wurtzite mercury(II) selenide (P63mc) by CHGNet 0.3.0 (machine-learned potential) -> volume 31 Å^3/atom [observed: HgSe (F-43m): volume 28.15 Å³/atom (diffraction)]
molybdenum tetraboride (Immm), biaxial ε_∥ = +2%, (001) plane by GGA-PBEsol -> longest center-to-vertex distance in the B coordination polyhedron 1.950 angstrom, relative change in the (001) interplanar spacing -0.405 %